DFT results

compound & space group & experiment & functional & result \\
\hline
LaAg3Au & P21/m & - & r2SCAN & calculated density 10.17 g/cm3; formation energy ΔE$_{cp}$ relative to the most competing phases 16 meV per atom; cohesive energy per atom 3.56 eV/atom; N(E$_F$) 0.55 per eV per atom \\
scheelite-type strontium tungstate & - & bulk modulus = 63 GPa (scheelite, powder, ADXRD in diamond-anvil cell) & r2SCAN & bulk modulus K 74 GPa \\